* AgCrS<sub>2</sub> in R3m, +2% biaxial strain in the (0001) plane: PBE volume 19 Å³ per atom [observed: unstrained AgCrS2 (R3m): volume = 17.93 Å³/atom (4 K, diffraction)]
* Ru4GeSi3 in R3: PET-OMat-S (machine-learned potential) volume 14 Å³ per atom
* Ge<sub>2</sub>S<sub>5</sub>Sb<sub>2</sub> in Cm, +2% biaxial strain in the (001) plane: r²SCAN volume 25 Å³ per atom
* Co<sub>2</sub>O<sub>7</sub>Os<sub>2</sub> in Fd-3m: PBE+U volume 11 Å³ per atom
* CsCl-type ClRb, +3.6% uniaxial strain along [110]: SevenNet-l3i5 (machine-learned potential) volume 33 Å³ per atom [observed: unstrained ClRb (Fm-3m): volume = 35.63 Å³/atom (diffraction)]
* HfO<sub>6</sub>Pb<sub>2</sub>Zr in R3m: PBEsol volume 14 Å³ per atom
* Rb2SeCl3I3 in R3m, at 2 GPa: SevenNet-0 (machine-learned potential) volume 33 Å³ per atom
* Mo<sub>2</sub>SSe<sub>2</sub>Te in P2<sub>1</sub>/m, +1.2% biaxial strain in the (001) plane: PBE+D3(BJ) volume 21 Å³ per atom